DFT results

[r²SCAN] Ag2YLa2 [P21/m]: average volume of lanthanum atoms by Bader partitioning = 31.1 Å3, average volume of yttrium atoms by Bader partitioning = 19.8 Å3, average volume of silver atoms by Bader partitioning = 29.8 Å3
[r²SCAN] SnIrBa [C2/m]: occupation n_5p per Ba atom = 6.0, centre of gravity of the occupied Ba 5p states with respect to the Fermi energy = -13.71 eV, occupation n_5d per Ir atom = 8.3, centre of gravity of the occupied Ir 5d states with respect to the Fermi energy = -2.31 eV, occupation n_5s per Sn atom = 1.6, centre of gravity of the occupied Sn 5s states with respect to the Fermi energy = -7.40 eV
[r²SCAN] CuBaF5 [Immm]: hull distance = 73 meV/atom, cohesion energy = 4.21 eV per atom, crystal density = 5.12 g cm⁻³
[r²SCAN] Al5Mn6Ti [Immm]: shortest Mn–Al distance = 2.61 angstrom, shortest Ti–Mn distance = 2.66 angstrom
[r²SCAN] Cm2SCl4 [C2/c]: mean net Bader charge per curium atom = 2.03 e, mean Bader effective charge QB of S = -1.18 e, mean Bader effective charge QB of Cl = -0.72 e
[r²SCAN] Au2AgMg2 [P4/mbm]: maximum ρλ over the transport axes = 12.1 ×10⁻¹⁶ Ω m²
[r²SCAN] RaPuO4(OH)·H2O [P-1]: unsigned on-site spin magnetic moment (Pu, w/ SOC) = 0.90 μB
[r²SCAN] Pb3BaK2O8 [R3m]: conduction-band effective mass = 0.43 m_0
[r²SCAN+U] cubic perovskite MnSrO3: bulk modulus K = 189 GPa [observed: MnSrO3 (4-layer polytype, P63/mmc): bulk modulus 115.6 GPa (powder, synchrotron XRD in diamond anvil cell)]
[r²SCAN] Au5Ag5Pt2 [C2/m]: maximum ρλ over the transport axes = 18.3 ×10⁻¹⁶ Ω m²
[r²SCAN] MgSiO3 post-perovskite: bulk modulus K = 225 GPa [observed: bulk modulus 248 GPa (post-perovskite, zero-pressure value from equation-of-state fit to high-pressure data, laser-heated diamond anvil cell)]
[HSE] PaTl3Te4 [Cmmm]: calculated band gap = 0.62 eV
[r²SCAN] Ru2DyGe2 [I4/mmm]: maximum ρλ over the transport axes = 19.2 ×10⁻¹⁶ Ω m²
[r²SCAN+U] UMgRbCl6 [P-31c]: Rb-site Vzz = -1.42 ×10²¹ V/m², asymmetry parameter of the electric field gradient at Rb = 0.00, magnitude of the Rb quadrupole coupling constant = 4.58 MHz, position of the highest-frequency peak in the rubidium NQR spectrum = 2.29 MHz, Mg-site Vzz = -0.133 ×10²¹ V/m², asymmetry parameter of the electric field gradient at Mg = 0.00
[r²SCAN] GaRhNi2 [P4/mmm]: occupation n_4p per Ga atom = 2.3, centre of gravity of the occupied Ga 4p states with respect to the Fermi energy = -4.17 eV
[r²SCAN] IrPr3O7 [Cmcm]: average volume of praseodymium atoms by Bader partitioning = 16.9 Å3, average volume of iridium atoms by Bader partitioning = 11.5 Å3, average volume of oxygen atoms by Bader partitioning = 13.5 Å3